Calculated properties

| Compound | Symmetry | experiment | Functional | Result |
|---|---|---|---|---|
| MgHfCr4Ga2 | P4/mmm | - | r2SCAN+rVV10, averaged at 300 K | mean hole effective mass m_h* 0.96 m₀ |
| Pd4ZnAl3 | Im-3m | - | DFT (PBEsol) | formation energy -0.82 eV per atom |
| PtGeS | P2_1/m | - | DFT (r2SCAN) | magnetic moment per atom 0.00 μB/atom |
| Bi2GeTe4 | R3m | Bi2GeTe4 (R-3m): volume = 29.61 Å³/atom (diffraction) | r2SCAN+rVV10 | atomic volume 33.1 A^3/atom |